With PBEsol, we obtain for alpha-stannous pyrophosphate (ε<sub>biax</sub> = -1% in the (001) plane) a longest O bond length in the first coordination shell of 1.590 angstrom and an out-of-plane strain ε<sub>⊥</sub> for the (001) orientation of 0.336 %.
With PET-OMat-S (machine-learned potential), we obtain for VMoGe<sub>4</sub> (space group No. 26) a shear modulus (VRH average) of 89.51 GPa, an isotropic Young's modulus in the Voigt–Reuss–Hill (VRH) scheme of 221.0 GPa, a Poisson's ratio ν<sub>H</sub> in the Hill approximation of 0.234, a polycrystalline longitudinal sound velocity of 5.804 km s⁻¹, a speed of sound (shear waves, polycrystal) of 3.418 km s⁻¹ and an elastic Debye temperature θ<sub>D</sub> of 449.4 K.
With PBEsol, we obtain for fcc ruthenium a lattice constant a of 3.767 angstrom, a calculated density of 12.56 g/cc and an average distance from each atom to its closest neighbor of 2.664 angstrom. Experiment gives Ru (hcp, P63/mmc) a density of 12.2 g/cm³ (293 K).
Calculations on InAlO<sub>3</sub> (space group No. 155) with PBE (remark: doubtful: it includes the strain energy of another functional's geometry) yield an E<sub>f</sub> of -2.17 eV/atom.
Calculations on ordered Ge<sub>0.75</sub>Si<sub>0.25</sub> (space group No. 115) with PBEsol (remark: without LO-TO splitting) yield a top zone-centre optical mode of 395 cm-1.
With MACE-MPA-0+D3(BJ) (machine-learned potential), we obtain for Hf2ZrSi3N8 (space group P1) (-1% biaxial strain in the (010) plane) an atomic volume of 11.3 Å³/atom.
With revPBE, we obtain for TaSbS<sub>5</sub> (space group No. 107) a density of states within about 0.2 eV of the Fermi energy of 0.450 states/eV per atom.
With PET-MAD-S 1.6 (machine-learned potential), we obtain for NbPF (space group No. 65) (-3.6% uniaxial strain parallel to [010]) an atomic volume of 16.1 Å³/atom.
With PBE+D3, we obtain for rutile zinc fluoride (space group No. 136) (+3% uniaxial deformation along [001], cell otherwise fixed) (remark: doubtful) a harmonic average of the effective mass of holes over crystal directions of 3.619 m₀.
With PBEsol, we obtain for ordered ZrGe<sub>0.5</sub>Si<sub>0.5</sub>S (space group No. 115) (+1.6% equibiaxial strain in (001), other strain components zero) (remark: without LO-TO splitting) a top zone-centre optical mode of 309 cm-1.
Calculations on PtCoOSe (space group R3m) (+0.8% biaxial strain in the (0001) plane) with PBEsol (remark: doubtful) yield a density of states within about 0.2 eV of the Fermi energy of 0.410 states/eV per atom.
With WC, we obtain for W2MoTaN4 (space group P3m1) (-3.6% uniaxial strain along [1-100]) a density of states within about 0.2 eV of the Fermi energy of 0.311 states/eV per atom.
Calculations on Ge2SbScTe5 (space group P3m1) with PBEsol (remark: doubtful) yield a CBM effective mass of 0.25 m₀.
With PBEsol, we obtain for ordered K<sub>0.5</sub>Rb<sub>0.5</sub>BiF<sub>4</sub> (space group No. 10) an E<sub>f</sub> of -2.58 eV/atom.
With r2SCAN, we obtain for InAuP<sub>2</sub> (space group No. 160) (remark: doubtful: it includes the strain energy of another functional's geometry) an E<sub>f</sub> of 0.03 eV/atom.
Calculations on ordered Cd<sub>0.5</sub>Zn<sub>0.5</sub>S (space group No. 156) (+2% uniaxial strain parallel to [0001]) with Stillinger-Weber (force field) yield an energy difference ΔE with respect to the unstrained lattice of 2.753 meV/atom and an applied uniaxial stress (σ > 0 for tension) of 1.917 GPa.
Calculations on CsYF<sub>4</sub> (space group No. 166) with r2SCAN (remark: doubtful: it includes the strain energy of another functional's geometry) yield an E<sub>f</sub> of -3.95 eV/atom.
Calculations on Nb2Se5 (space group I4/mmm) with GFN1-xTB (tight binding) (remark: doubtful: it relaxed to a cell whose proportions differ from the given one's by over 8%) yield a density of states within about 0.2 eV of the Fermi energy of 0.933 states/eV per atom.
Calculations on Sn<sub>3</sub>SSe<sub>5</sub> (space group No. 156) with PBE+D3(BJ) yield a theoretical band-gap energy of 0.46 eV. In the lab, Sn3SSe5 (alloy, P-3m1) shows an optical gap of 1.41 eV (300 K, piezoreflectance).
Calculations on Li2AgHF2 (space group P-3m1) (-0.75% biaxial strain in the (0001) plane) with r2SCAN+SOC (remark: doubtful: so small a gap may close between the k-points) yield a theoretical band-gap energy of 0.08 eV.
Calculations on Mg<sub>3</sub>PAs (space group No. 67) (-3% equibiaxial strain in (100), other strain components zero) with PBE yield an energy difference ΔE with respect to the unstrained lattice of 18.70 meV/atom and a mean biaxial stress (tension positive) of -4.650 GPa.
With r2SCAN, we obtain for NiAs-type CuSn (space group No. 194) a theoretical band-gap energy of 0.00 eV.
Calculations on ordered ZnS<sub>0.5</sub>Se<sub>0.5</sub> (space group No. 115) (ε<sub>biax</sub> = +0.8% in the (110) plane) with PBE yield an energy difference ΔE with respect to the unstrained lattice of 0.538 meV/atom and a mean biaxial stress (tension positive) of 0.629 GPa.
With GFN1-xTB (tight binding), we obtain for NbRu<sub>3</sub>O<sub>8</sub> (space group No. 65) (remark: without LO-TO splitting) a top zone-centre optical mode of 618 cm-1.
With PBE+D4, we obtain for AuGaSeTe (space group P4/mmm) an atomic volume of 22.0 Å³/atom.
Calculations on α-germanium telluride (ε<sub>biax</sub> = +1.5% in the (0001) plane) with PBEsol (remark: doubtful) yield a CBM effective mass of 0.18 m₀.
With PBEsol, we obtain for Mg2ZnO3 (space group C2/m) (-2% biaxial strain in the (010) plane) an atomic volume of 9.3 Å³/atom.
Calculations on NbRu (space group No. 65) with PBEsol yield an atomic volume of 15.4 Å³/atom. Measurements on NbRu (P4/mmm) find a volume of 15.21 Å³/atom (diffraction).
With PBE, we obtain for K<sub>5</sub>NBr<sub>2</sub> (space group No. 123) (under 0.5 GPa pressure) an atomic volume of 33.3 Å³/atom.
Calculations on FePd<sub>3</sub>Cu<sub>3</sub>Al (space group No. 115) (ε<sub>biax</sub> = +1.6% in the (001) plane) with EAM (force field) yield an energy difference ΔE with respect to the unstrained lattice of 1.631 meV/atom and a mean biaxial stress (tension positive) of 1.100 GPa.
With r2SCAN, we obtain for AuAlSbCl (space group R3m) (at 1.5 GPa) a density of states within about 0.2 eV of the Fermi energy of 0.310 states/eV per atom and a Fermi velocity averaged over the Fermi surface of 7.412 10⁵ m/s.
With CHGNet 0.3.0 (machine-learned potential), we obtain for NaCl-type gallium arsenide a bulk modulus B of 44 GPa. Experimentally, GaAs (F-43m) has a bulk modulus of 75.5 GPa.